Simulation summary

| Compound | Symmetry | Case | Functional | Remark | Result | measured |
|---|---|---|---|---|---|---|
| NaMo3O8 | Amm2 | - | r2SCAN, from the optical spectrum | - | intraband plasma energy ħω_p 4.27 eV | - |
| Ge1 Nb2 Te4 | P-1 | temperature: 300 | Boltzmann equation in r2SCAN+rVV10 | - | Tr(κL)/3 at room temperature from DFT (r2SCAN) and the Boltzmann transport equation 9.35 W/m·K; κ_lat along the lowest-conductivity axis (T = 300 K, r2SCAN+rVV10) 1.59 W/m·K; κph anisotropy ratio (max/min, 300 K, r2SCAN-BTE) 8.55; r2SCAN+vdW average phonon linewidth-to-frequency ratio at room temperature 0.8 %; fraction of the phonon thermal conductivity carried by interband tunneling at room temperature (r2SCAN BTE) 0.99 % | - |
| CaHfS3 | Pnma | carriers: holes | HSE06 with spin-orbit coupling where it matters, averaged at 300 K, over all directions | - | average hole effective mass (HSE06) 0.47 mₑ | - |
| Cr1 Nd1 O1 S2 | C2/m | - | r2SCAN meta-GGA | - | compression modulus 116 GPa | - |
| Cu2 Mn1 O4 Sn1 | P2/m | - | HSE06 hybrid DFT | - | computed energy gap 1.60 eV | - |
| Ag1 Al2 Cu1 S4 (102) | I-42m | - | r2SCAN meta-GGA | - | specific surface energy 0.54 J/m^2 | - |
| Al2 Ga1 N3 | Pnnm | - | HSEsol | - | computed energy gap 4.74 eV | Al2 Ga1 N3 (alloy, P63mc): band gap = 4.87 eV (film, optical transmittance and reflectance) |
| Li1 Lu1 P2 Zn1 | P3m1 | - | HSE06 hybrid DFT | - | ΔHf -1.05 eV/atom | - |
| scandium tungstate | Pbcn | - | r2SCAN meta-GGA | - | V/N 18.4 Å3/atom | volume = 18.15 Å³/atom (350 K, diffraction) |
| B4 Hf1 Sc1 | Pmma | - | DFT (PBEsol) | - | line resistivity at 8 nm linewidth and 300 K (square cross-section) 19.2 uOhm cm | - |
| wurtzite-kesterite silver zinc tin sulfide | - | - | an optimally tuned hybrid with spin-orbit coupling | - | computed energy gap 2.07 eV | - |
| Bi2 Fe1 Ga1 O6 | Pc | - | r2SCAN+U | - | V/N 12.4 Å3/atom | - |
| Ge1 Mg2 O6 Ti1 | R3 | temperature: 300 | Boltzmann equation in PET-MAD, on a structure that the potential relaxed and DFT didn't | - | ratio of coherences' conductivity κC to total lattice thermal conductivity at room temperature (Boltzmann equation, machine-learned force field) 5.01 %; relative contribution of four-phonon processes to the scattering of heat-carrying modes at room temperature, from the Boltzmann transport equation with a machine-learned potential 3.2 %; mean free path above which phonons carry half of the heat at room temperature (Boltzmann transport, machine-learned potential) 41.0 nm; BTE-calculated a-axis lattice thermal conductivity κL at room temperature using a machine learning potential (MLP) 10.64 W/m·K; b-axis lattice thermal conductivity at room temperature (machine-learned interatomic potential, phonon BTE) 10.64 W/m·K; lattice thermal conductivity along the c axis at room temperature (BTE, MLIP) 9.37 W/m·K | - |
| Ge4Te3Se | R3m | - | r2SCAN+rVV10 | - | density 5.73 g/cm^3; ΔE vs. competing phases 15 meV per atom; atomisation energy per atom 3.40 eV/atom | - |
| silver antimony telluride (100) | Fd-3m | - | r2SCAN meta-GGA | - | vacuum work function 4.46 eV | - |
| InGaN2 | I-42d | - | r2SCAN+rVV10 | - | shear modulus of elasticity 78 GPa; elastic modulus (E) 203 GPa | - |
| Mg1 Nb2 O4 | Pnnm | - | r2SCAN+U | - | computed lowest direct bandgap 1.84 eV | - |
| Br3 Hf2 I1 Mg2 Te4 | P3m1 | - | r2SCAN+rVV10 | - | compression modulus 24 GPa | - |
| Hf4CN3 | P-3m1 | - | r2SCAN meta-GGA | - | ΔHf -1.59 eV/atom | - |
| La3 Nb3 O14 Sr2 | P21 | - | r2SCAN meta-GGA | - | ΔHf -3.38 eV/atom | - |
| Bi1 Cl2 Dy1 O2 | P4mm | - | HSE06 hybrid DFT | 4f moments left out | magnetic moment per atom 0.00 Bohr magnetons per atom | - |
| Ba3 O5 S2 Sn2 | I4/mmm | - | HSE06 hybrid DFT | - | computed lowest direct bandgap 1.62 eV | - |
| Ir2 Si3 | P63/mmc | - | r2SCAN meta-GGA | - | majority-minus-minority spin polarisation of the current 0.00 %; ωp,min over all directions 4.34 eV; free-carrier plasma frequency along the direction where it is highest 6.48 eV; ρ × λ 12.3 10⁻¹⁶ Ω m²; ρ0λ along the optimal transport axis 10.2 10⁻¹⁶ Ω m²; resistivity–mean free path product along the least favorable axis 21.4 10⁻¹⁶ Ω m² | - |
| Sr2AlRhO6 | Fm-3m | - | DFT (PBEsol) | the magnetic order is undecided | magnetic moment per atom 0.00 Bohr magnetons per atom | - |